DFT (r2SCAN) gives Ba3B19O7 (#5) a total magnetic moment per atom of 0.00 μB/atom.

As measured, Mg3SbN (Pm-3m) has a smallest direct gap of 1.3 eV (film, 295 K, optical absorption onset). hybrid DFT (HSE06) gives cubic antiperovskite Mg3SbN a computed minimum direct energy gap of 1.56 eV.

DFT (r2SCAN) predicts that KBa2Mn2As3 (Cmcm) has a formation enthalpy of -0.90 eV per atom.

DFT (r2SCAN) gives Ti3Mn3GeSi2 (P-6) a formation enthalpy of -0.65 eV per atom.

r2SCAN+rVV10 predicts that HgAuSrNaAs2 (#11) has a total magnetic moment per atom of 0.00 μB/atom.

hybrid DFT (HSE06) predicts that Ga2ZnS4 (#74) has a computed electronic band gap of 1.43 eV.

Experiment gives W2O5 (phase not stated) a formation enthalpy of -337.9 kcal/mol (298 K). r2SCAN+U gives W2O5 (#164) a formation enthalpy of -1.96 eV per atom.

DFT (r2SCAN) predicts that the (210) facet of CdSiN2 (#33) (remark: may be polar) has a surface formation energy of 1.88 J/m^2.